Calculated properties

[rigid-ion Morse (force field)] ordered Sn0.5Si0.5O2 in Fmmm: VRH shear modulus G = 15.93 GPa, Young's modulus (Voigt–Reuss–Hill average) = 45.09 GPa
[MACE-MPA-0 (machine-learned potential)] Ta6ZrSiC4 in P-6m2: VRH shear modulus G = 75.30 GPa, Young's modulus (Voigt–Reuss–Hill average) = 204.7 GPa, single-crystal elastic constant C11 = 386.0 GPa, single-crystal elastic constant C12 = 188.5 GPa, single-crystal elastic constant C13 = 171.8 GPa, single-crystal elastic constant C33 = 352.9 GPa
[rVV10] WMo3Se8 in P-6m2: VRH shear modulus G = 31.59 GPa, Young's modulus (Voigt–Reuss–Hill average) = 78.31 GPa, single-crystal elastic constant C11 = 164.8 GPa, single-crystal elastic constant C12 = 40.39 GPa, single-crystal elastic constant C13 = 14.12 GPa
[DFT (PBE)] stannous sulfide in Fm-3m, lattice parameters set to SnSe values: VRH shear modulus G = 24.99 GPa, Young's modulus (Voigt–Reuss–Hill average) = 59.91 GPa, single-crystal elastic constant C11 = 78.30 GPa, single-crystal elastic constant C12 = 10.55 GPa, single-crystal elastic constant C44 = 20.35 GPa, polycrystalline Poisson's ratio ν (Hill average) = 0.199; vs measured: SnS (Pnma): shear modulus = 23.1 GPa (at room temperature, from the speeds of sound, on a sintered polycrystal); unstrained SnS (Pnma): Young's modulus = 39.6 GPa (ultrasonic pulse echo), Poisson's ratio = 0.37 (ultrasonic pulse echo)
[DFT (PBEsol)] zinc-blende Sn0.5Ge0.5: VRH shear modulus G = 30.92 GPa, Young's modulus (Voigt–Reuss–Hill average) = 77.52 GPa, single-crystal elastic constant C11 = 81.83 GPa, single-crystal elastic constant C12 = 37.64 GPa, single-crystal elastic constant C44 = 38.74 GPa
[AM05] ordered Ga0.5Al0.5As in P-4m2: VRH shear modulus G = 42.09 GPa, Young's modulus (Voigt–Reuss–Hill average) = 105.1 GPa
[MACE-MPA-0 (machine-learned potential)] Co10NiCu in P3m1: VRH shear modulus G = 87.55 GPa, Young's modulus (Voigt–Reuss–Hill average) = 228.1 GPa, single-crystal elastic constant C11 = 324.6 GPa, single-crystal elastic constant C12 = 151.6 GPa, single-crystal elastic constant C13 = 103.4 GPa, single-crystal elastic constant C33 = 370.9 GPa
[MACE-MPA-0 (machine-learned potential)] Sc2InGaS6 in R3: VRH shear modulus G = 27.51 GPa, Young's modulus (Voigt–Reuss–Hill average) = 74.04 GPa, single-crystal elastic constant C11 = 123.2 GPa, single-crystal elastic constant C12 = 70.23 GPa, single-crystal elastic constant C13 = 53.90 GPa, single-crystal elastic constant C33 = 119.0 GPa